Simulation summary

D1a WNi4
functional: r²SCAN+rVV10
electronic density of states near the Fermi level (within about 0.4 eV): 0.955 states/eV per atom

SiO2 in R32, at 5 GPa
functional: hybrid DFT (HSE06)
calculated smallest direct gap: 7.522 eV
measured: SiO2 (P42/mnm) at ambient pressure: optical gap 8.75 eV (single crystal, 290 K, optical absorption threshold)

ReRh2 in Cmcm, (010) in-plane biaxial strain of -2%
functional: hybrid DFT (HSE06)
calculated energy gap: 0.00 eV

B2 PdAl, (001) in-plane biaxial strain of +1.2%
functional: EAM (force field)
volume per atom: 15.6 Å³ per atom

Al3As2Bi in Imm2, in the Al3As2Sb lattice
functional: N12
remark: without LO-TO splitting
ω_max(Γ): 370 cm-1

RaMgPH in P3m1, -0.5% biaxial strain in the (0001) plane
functional: HSEsol
min. optical phonon freq. at Γ (imag. as negative): 126.7 cm-1

Be2Hg2SeS3 in Pm
functional: optPBE-vdW
effective mass of electrons: 0.16 m_e

ZrTiN2 in R-3m
functional: r²SCAN+SOC
E_f: -1.89 eV/atom

FePdPt2 in P4/mmm, -1.5% uniaxial strain along [110]
functional: EAM (force field)
volume per atom: 13.8 Å³ per atom

PtSnTe3S in P3m1
functional: DFT (LDA)
remark: doubtful: it relaxed to a cell whose proportions differ from the given one's by over 8%
volume per atom: 24.1 Å³ per atom

RuNi2Zn3 in P4/mmm
functional: MACE-MPA-0 (machine-learned potential)
bulk elastic modulus: 144 GPa

RaGaO6I in P312
functional: hybrid DFT (HSE06)
calculated energy gap: 4.23 eV

Zn2SeTe in P3m1
functional: hybrid DFT (HSE06)
volume per atom: 26.0 Å³ per atom

Ba2Au3Si in Pmm2
functional: PET-OMAD-S (machine-learned potential)
min. optical phonon freq. at Γ (imag. as negative): 50.57 cm-1

Hf2V2CN3 in Cmmm
functional: DFT-PBEsol
ρ(300 K): 34.6 μΩ cm

MgLaNi2Sb2 in P-3m1, in the MgLaNi2As2 lattice
functional: DFT (LDA)
electronic density of states near the Fermi level (within about 0.2 eV): 0.452 states/eV per atom